First-principles data

DFT (PBEsol) gives BaAuGe (barium gold germanide) (space group Imm2) a ρ(300 K) of 47 μΩ·cm. DFT (r2SCAN) predicts that CaPtH2 (space group P4/mmm) has a ρ(300 K) of 8 μΩ·cm. DFT (r2SCAN) gives CaNi2Ge2 (space group I4/mmm) a ρ(300 K) of 18 μΩ·cm. DFT (r2SCAN) predicts that BaSrPt2C6 (barium strontium platinum carbide) (space group P6mm) has a ρ(300 K) of 7 μΩ·cm. DFT (PBEsol) gives Ca2Cu2I (calcium copper iodide) (space group R-3m) a ρ(300 K) of 22 μΩ·cm. DFT (PBEsol) predicts that MgGa2 (space group Imma) has a ρ(300 K) of 18 μΩ·cm. DFT (r2SCAN) gives the Sc-Tc-Ag compound Sc2TcAg (space group P4/mmm) a ρ(300 K) of 17 μΩ·cm. DFT (r2SCAN) gives the Sc-Rh-Al compound ScRhAl5 (space group P4/mmm) a ρ(300 K) of 12 μΩ·cm. DFT (PBEsol) predicts that the Y-Ga-Al compound YGaAl (space group P-6m2) has a ρ(300 K) of 26 μΩ·cm. DFT (r2SCAN) gives TaNbC (space group P3m1) a ρ(300 K) of 19 μΩ·cm. DFT (PBEsol) predicts that TaH (tantalum hydride) (space group P3_121) has a ρ(300 K) of 12 μΩ·cm. DFT (r2SCAN) predicts that LaRu2As2 (space group I4/mmm) has a ρ(300 K) of 86 μΩ·cm. DFT (PBEsol) predicts that Th3InN (thorium indium nitride) (space group Pm-3m) has a ρ(300 K) of 24 μΩ·cm. DFT (PBEsol) predicts that ThBiAs (thorium bismuth arsenide) (space group P4/nmm) has a ρ(300 K) of 15 μΩ·cm. DFT (PBEsol) gives HfCuGeAs (space group P4/nmm) a ρ(300 K) of 16 μΩ·cm. DFT (PBEsol) predicts that CaRh2Si2 (calcium rhodium silicide) (space group I4/mmm) has a ρ(300 K) of 11 μΩ·cm. DFT (r2SCAN) predicts that CsNi2Sb2 (cesium nickel antimonide) (space group C2/m) has a ρ(300 K) of 61 μΩ·cm. DFT (r2SCAN) predicts that the Tc-Rh compound TcRh4 (space group R-3m) has a ρ(300 K) of 10 μΩ·cm. DFT (PBEsol) predicts that Ac2Ni2Cl (actinium nickel chloride) (space group P-6m2) has a ρ(300 K) of 68 μΩ·cm. DFT (PBEsol) predicts that Ba2Sb (barium antimonide) (space group I4/mmm) has a ρ(300 K) of 140 μΩ·cm. DFT (r2SCAN) gives ThSnPo (space group I4/mmm) a ρ(300 K) of 29 μΩ·cm. DFT (r2SCAN) gives Sr2PtH4 (space group I4/mmm) a ρ(300 K) of 37 μΩ·cm. DFT (PBEsol) gives TaP (space group P-6m2) a ρ(300 K) of 18 μΩ·cm. When TaP (I41md) is measured, the resistivity is 77.98 μΩ cm (single crystal, in the basal plane, 300 K, dc transport in a PPMS). DFT (r2SCAN) predicts that RbCu4TeS2 (space group P4/mmm) has a ρ(300 K) of 43 μΩ·cm.